spinel Li<sub>2</sub>MoO<sub>4</sub> / r²SCAN+U / net magnetic moment μ 0.00 μB/atom
monoclinic MnNa<sub>2</sub>Pt<sub>9</sub>Si<sub>5</sub> in No. 5 / r2SCAN / net magnetic moment μ 0.00 μB/atom
trigonal Al<sub>3</sub>Ni<sub>2</sub>Pt in No. 164 / r2SCAN / net magnetic moment μ 0.00 μB/atom
rhombohedral BiN<sub>6</sub>W<sub>2</sub>Y in No. 146 / HSE06 / net magnetic moment μ 0.00 μB/atom
tetragonal Au<sub>2</sub>Ba<sub>6</sub>HfO<sub>10</sub>Sc<sub>2</sub> in No. 139 / r2SCAN / net magnetic moment μ 0.00 μB/atom
CF-type Al<sub>2</sub>CaO<sub>4</sub> / HSEsol / net magnetic moment μ 0.00 μB/atom
hexagonal As<sub>3</sub>La<sub>2</sub>Li<sub>3</sub> in No. 193 / r²SCAN+rVV10 / net magnetic moment μ 0.00 μB/atom
HgMnTe3O12 in P21/c / r²SCAN+U (remark: the magnetic order is undecided) / net magnetic moment μ 0.18 μB/atom
SrZnSi in P63/mmc / LDA / net magnetic moment μ 0.00 μB/atom
triclinic Nb<sub>3</sub>S<sub>4</sub> in No. 2 / r²SCAN+rVV10 / net magnetic moment μ 0.00 μB/atom
orthorhombic CdCu<sub>2</sub>S<sub>2</sub>SnTe<sub>2</sub> in No. 42 / r²SCAN+rVV10 / net magnetic moment μ 0.00 μB/atom
trigonal Ga<sub>3</sub>Mo<sub>4</sub>Te<sub>11</sub> in No. 150 / r²SCAN+rVV10 / net magnetic moment μ 0.00 μB/atom
monoclinic AlCsLiNaO<sub>3</sub> in No. 12 / PBE0 / net magnetic moment μ 0.00 μB/atom
rhombohedral Al<sub>2</sub>C<sub>3</sub>Sc<sub>2</sub> in No. 166 / r2SCAN / net magnetic moment μ 0.00 μB/atom
cubic F<sub>4</sub>O<sub>3</sub>PbS in No. 198 / r2SCAN / net magnetic moment μ 0.00 μB/atom
cubic CoGaRuV in No. 216 / r2SCAN / net magnetic moment μ 0.00 μB/atom; vs measured: CoGaRuV (alloy, Pm-3m): saturation moment per atom = 0.21 μB (5 K, VSM magnetisation isotherm up to 40 kOe)